{"formula": "rock-salt scandium mononitride", "sg": "Fm-3m", "xc": "PET-MAD-S 1.6 (machine-learned potential)", "shear modulus (Hill average) [GPa]": 171.1, "Young's modulus (Hill average) [GPa]": 400.8, "elastic constant C11 [GPa]": 425.5, "elastic constant C12 [GPa]": 91.80, "elastic constant C44 [GPa]": 174.1, "Poisson's ratio (Hill average)": 0.171}
{"formula": "HgCdSTe", "sg": "R3m", "xc": "PET-OMat-S (machine-learned potential)", "elastic constant C44 [GPa]": 9.95}
{"formula": "SbCoO3", "sg": "P4mm", "case": "pressurized to 6 GPa", "xc": "GGA-PBEsol", "remark": "doubtful", "density of states within about 0.2 eV of the Fermi level [states/eV per atom]": 0.471}
{"formula": "BaMg2P2", "sg": "P-3m1", "case": "(10-10) biaxial strain, ε = +2.4%", "xc": "MACE-MPA-0+D3(BJ) (machine-learned potential)", "volume [Å³ per atom]": 25}
{"formula": "TaNbCo4", "sg": "R-3m", "xc": "AM05", "net magnetic moment [μB per atom]": 0.1}
{"formula": "Ga3AlAs4", "sg": "P-4m2", "case": "(001) biaxial strain, ε = +2%", "xc": "GGA-PBEsol", "lowest optical phonon at the zone centre (negative if imaginary) [cm⁻¹]": 66.01}
{"formula": "In3GaS4", "sg": "P3m1", "case": "fixed In3GaSe4 cell", "xc": "PBEsol+D3", "mean electron effective mass [electron masses]": 0.15}
{"formula": "CoPtGeSi", "sg": "Pmn21", "xc": "SevenNet-0 (machine-learned potential)", "bulk modulus [GPa]": 147}
{"formula": "CsY2CAs", "sg": "P4mm", "xc": "PET-OMat-S (machine-learned potential)", "remark": "without LO-TO splitting", "highest zone-center phonon frequency [cm⁻¹]": 353}
{"formula": "SnSi7", "sg": "Cm", "case": "uniaxial [100] strain of +4.5%", "xc": "r²SCAN", "energy relative to the unstrained cell [meV/atom]": 19.47, "uniaxial stress, positive in tension [GPa]": 6.375}
{"formula": "TaVO5", "sg": "Pm", "case": "pressurized to 1.5 GPa", "xc": "r²SCAN", "remark": "doubtful", "mean electron effective mass [electron masses]": 1.42}
{"formula": "As2STe2", "sg": "R3m", "case": "fixed Sb2STe2 cell", "xc": "PBE+D3(BJ)", "mean electron effective mass [electron masses]": 0.14}
{"formula": "CaSrHfSnO6", "sg": "Pmmm", "xc": "r²SCAN", "density [g/cm³]": 6.421, "mean distance to the nearest neighbour [Å]": 2.196, "lattice constant a [Å]": 4.083, "lattice constant b [Å]": 5.737, "lattice constant c [Å]": 5.750, "mean distance from the Ca site to its 12 nearest neighbours [Å]": 2.870}
{"formula": "VTaO4", "sg": "Cmmm", "case": "+1% biaxial strain in the (100) plane, other dimensions held", "xc": "GGA-PBE", "net magnetic moment [μB per atom]": 0.3}
{"formula": "TaVF", "sg": "Cm", "xc": "GGA-PBEsol", "density of states within about 0.2 eV of the Fermi level [states/eV per atom]": 0.512, "mean Fermi velocity [10⁵ m/s]": 3.750}
{"formula": "GaAlP2", "sg": "P-4m2", "case": "+1.6% uniaxial strain along [100], other dimensions held", "xc": "GGA-PBE", "static dielectric constant": 12}
{"formula": "Hf3SSe5", "sg": "P3m1", "case": "pressurized to 2 GPa", "xc": "PBE+D3(BJ)", "remark": "without LO-TO splitting", "highest zone-center phonon frequency [cm⁻¹]": 312}
{"formula": "RuFe3C4", "sg": "R3", "xc": "GGA-PBEsol", "formation energy [eV per atom]": 0.5}
{"formula": "ScLuO3", "sg": "P3m1", "case": "uniaxial [1-100] strain of -1%", "xc": "GGA-PBEsol", "calculated smallest direct gap [eV]": 4.151}
{"formula": "Nb3VO8", "sg": "Cmmm", "case": "uniaxial [001] strain of +2.4%", "xc": "PET-OMat-S (machine-learned potential)", "volume [Å³ per atom]": 12}
{"formula": "MnAuNiIn", "sg": "F-43m", "xc": "GGA-PBE", "net magnetic moment [μB per atom]": 1.0}
{"formula": "WMo2N3", "sg": "P-3m1", "case": "+1.6% biaxial strain in the (0001) plane", "xc": "GGA-PBEsol", "lattice constant a [Å]": 2.878, "lattice constant c [Å]": 16.88, "density [g/cm³]": 11.46, "mean distance to the nearest neighbour [Å]": 2.171, "shortest distance from Mo to its first shell of neighbours [Å]": 2.165, "longest distance from Mo to its first shell of neighbours [Å]": 2.193}
{"formula": "BaCaZr2O6", "sg": "Cmmm", "xc": "GGA-PBE", "calculated smallest direct gap [eV]": 3.330}
{"formula": "zirconium orthogermanate", "sg": "Pmma", "xc": "SevenNet-0 (machine-learned potential)", "volume [Å³ per atom]": 13, "measured": "ZrGeO4 (I41/a): volume 10.41 Å³/atom (diffraction)"}